First-principles data

r2SCAN+rVV10 predicts that La3N2Cl3 [Cmcm] has a calculated density of 5.13 g/cm^3, a ΔE vs. competing phases of 39 meV/atom and a cohesive energy per atom of 5.58 eV per atom.
r²SCAN predicts that LiTaO2 (0001) [P63/mmc] has an ionisation energy of 1.60 eV.
HSE06 predicts that wurtzite AlN [P63mc] has an E_f of -1.51 eV per atom. Measurements on AlN (P63mc) find a formation enthalpy of -318 kJ/mol, or -1.648 eV/atom (hexagonal, 298 K).
r²SCAN predicts that Rb2GeS3 [C2/m] has a calculated density of 3.03 g/cm^3, a ΔE vs. competing phases of -29 meV/atom and a cohesive energy per atom of 3.49 eV per atom.
r2SCAN+rVV10 gives beta-Na2S2 a calculated E_gap of 1.58 eV.
r²SCAN gives the (110) surface of Bi2TiO5 [Cmc21] a specific surface energy of 0.77 J/m².
r²SCAN gives ordered CdTe0.2Se0.8 [P3m1] a calculated E_gap of 0.46 eV. Experiment gives CdTe0.2Se0.8 (alloy, P63mc) a band gap of 1.56 eV (film, optical absorption).
PBEsol gives the (001) surface of ThSi [Pnma] a specific surface energy of 1.32 J/m².
PBEsol gives the (011) surface of CoIn2 [Fddd] (no spin) a specific surface energy of 0.93 J/m².
r²SCAN gives Bi2WO6 (2 0 -1) [C2/m] an ionisation energy of 6.77 eV.
r²SCAN gives Li2MnH4 (2 0 1) [Cmmm] a specific surface energy of 0.38 J/m².
r²SCAN predicts that Mg2Sn [P-62m] has an E_f of -0.18 eV per atom. In the lab, Mg2Sn (antifluorite, Fm-3m) shows a formation enthalpy of -76.57 kJ/mol (300 K).
r²SCAN gives BiTi8O7 [Cmmm] a calculated density of 5.89 g/cm^3, a ΔE vs. competing phases of 28 meV/atom, a cohesive energy per atom of 6.18 eV per atom and a density of states at the Fermi energy of 0.43 per eV per atom.
r²SCAN gives filled skutterudite CeRu4Sb12 a calculated density of 8.21 g/cm^3, a ΔE vs. competing phases of -24 meV/atom, a cohesive energy per atom of 3.91 eV per atom and a density of states at the Fermi energy of 0.31 per eV per atom.
r²SCAN predicts that ScIrO4 [P21/c] has a maximum local moment m_max of 0.68 Bohr magnetons, a magnetic polarization J of 0.00 T and an E(lowest non-FM order) − E(FM) of -47 meV per magnetic atom.
evGW0 from r2SCAN gives BaTiN2 [P4/nmm] a minimum direct band gap (evGW0) of 2.17 eV.